DFT results

According to r²SCAN, the (401) surface of V3W4Mo4 (space group C2/m) has an E_vac − EF of 3.94 eV.
According to r²SCAN, orthorhombic Li2Pd5Si (space group No. 55) has a volumetric mass density of 8.83 g/cm^3, an energy above the lowest-energy combination of other phases of -52 meV atom⁻¹, an atomisation energy per atom of 4.12 eV atom⁻¹ and a DOS at the Fermi level of 0.30 per eV per atom.
At the r2SCAN+D4 level, rhombohedral As8Se3 (space group No. 166) shows an incompressibility of 38 GPa.
At the r2SCAN+rVV10 level, rhombohedral Ce2FeRu3 (01-15) (space group No. 166) shows an E_vac − EF of 3.44 eV.
According to r²SCAN, the (0001) surface of LaCo3Ga2 (space group P6/mmm) has a surface energy of 1.56 J m⁻².
At the r2SCAN+rVV10 level, rhombohedral YBi3O6 (space group No. 148) shows a net magnetic moment μ of 0.00 μB/atom.
At the r²SCAN level, Ca5Au3 (space group I4/mcm) shows a net magnetic moment μ of 0.00 μB/atom.
According to r2SCAN, against HSE06's band edges, Sc-site vanadium in orthorhombic scandium sesquisulfide (Sc2S3) (space group No. 70) has a donor depth below Ec of 1.43 eV, an energy of the defect's acceptor level (E_VBM = 0) of 1.39 eV, a distance of the deepest charge transition level from the closer band edge of 0.61 eV, a photon energy ħω_max at the maximum of the defect emission band of 1.03 eV and a classical capture barrier of 0.75 eV.
At the RPBE level, Chevrel-phase Mo3Se4 (10-11) shows an Ead of O using RPBE of 0.48 eV, a ΔE_ads(CO) at the RPBE level of -1.12 eV and a RPBE adsorption energy of O relative to that of CO of 1.60 eV.
At the r²SCAN level, B1 magnesia shows a net magnetic moment μ of 0.00 μB/atom.
Experimentally, MgTe (P63mc) has a volume of 33.00 Å³/atom (diffraction). According to r2SCAN+rVV10, zinc-blende magnesium telluride has an average volume per atom of 33.4 Å³/atom.
According to r²SCAN, CaBeSi2N4 (space group I-4) has an enthalpy of formation of -1.15 eV atom⁻¹.